MEAM (force field) run on MnFe2 (P-3m1), under biaxial strain of -1.5% in the (0001) plane finished: volume = 12 Å³/atom
PBEsol run on InGaSSe, sheet (remark: doubtful) finished: electron affinity = 4.4 eV
PBE run on Ti13Co8Al9 (R3m) finished: net moment = 0.1 μB/atom
PBE run on zinc-blende aluminum phosphide (F-43m), same cell size and shape as GaP finished: calculated band gap = 1.6 eV; vs measured: unstrained AlP (F-43m): band gap 2.45 eV (300 K, indirect absorption edge)